DFT results

[the study of doping limits (r²SCAN, against HSE06's band edges)] ScInS2 [P63/mmc]: CBM energy minus n-type Fermi-level pinning energy = 0.59 eV, lowest Fermi level attainable by p-type doping, referenced to the VBM = -0.08 eV
[GGA-PBEsol] ZnZr3 [I4/mmm], (112) slab: surface energy γ = 1.8 J m⁻²
[r²SCANh] AlCa3As3 [Pnma]: magnetic moment per atom = 0.0 μB/atom
[r²SCAN] Mg4ZrTi5O16 [Cm], (11-2) surface: surface energy γ = 1.2 J m⁻²
[G0W0 from HSE06 (with r²SCAN's spin-orbit coupling added)] GaInAu2O4 [P-3m1], start: HSE06: smallest direct quasiparticle gap from G0W0 on top of HSE06, including SOC = 3.06 eV, G0W0+SOC offset of the lowest direct gap above the band gap (HSE06 starting point) = 1.65 eV
[r²SCAN+rVV10] Cu2CdSnTe3Se [Cm]: incompressibility = 54 GPa
[r²SCAN] tetragonal spinel NbZnLiO4, (100) slab: ionization energy = 6.3 eV
[r²SCAN] CdNi [Fd-3m]: average volume per atom = 15 Å³ per atom [expt.: volume 15.41 Å³/atom (293 K, diffraction)]
[vdW-DF3-opt2] 1T-SiTe2 [P-3m1]: density = 5.74 g/cm3, energy above the lowest-energy combination of other phases = 68 meV per atom, N(E_F) = 0.56 per eV per atom [expt.: SiTe2 (CdI2 type, P-3m1): density 4.39 g/cm³ (pycnometry)]
[r²SCAN+rVV10] HgIn2Se3 [Pmma]: heat of formation = -0.4 eV per atom
[r²SCAN] VGa [P4/mmm]: largest local moment = 1.75 Bohr magnetons, J_s = 0.00 T, Fermi-level spin polarization magnitude = 0.00 %, energetic preference for ferromagnetism over the lowest-lying alternative ordering = -93 meV per magnetic atom
[r²SCAN] InBa3Li3 [Cmcm] (remark: the magnetic order is undecided): largest local moment = 0.04 Bohr magnetons, J_s = 0.02 T, Fermi-level spin polarization magnitude = 4 %, energetic preference for ferromagnetism over the lowest-lying alternative ordering = 4 meV per magnetic atom
[r²SCAN] Dy5S4 [R-3m] (remark: 4f moments left out; the magnetic order is undecided): magnetic moment per atom = 0.1 μB/atom
[r²SCAN] CdBa2O3 [Immm]: shear elastic modulus = 34 GPa, elastic modulus = 89 GPa
[r²SCAN] AgYGe [P-62m]: elongation of the equilibrium morphology = 1, flatness of the equilibrium crystal habit = 1.06, average surface energy of the equilibrium crystal shape = 1.266 J m⁻², nanoparticle formation energy (size 5 nm) = -0.514 eV per atom, Wadell sphericity of the Wulff polyhedron = 0.95
[r²SCANh] VSn7O16 [Immm]: computed energy gap = 2.4 eV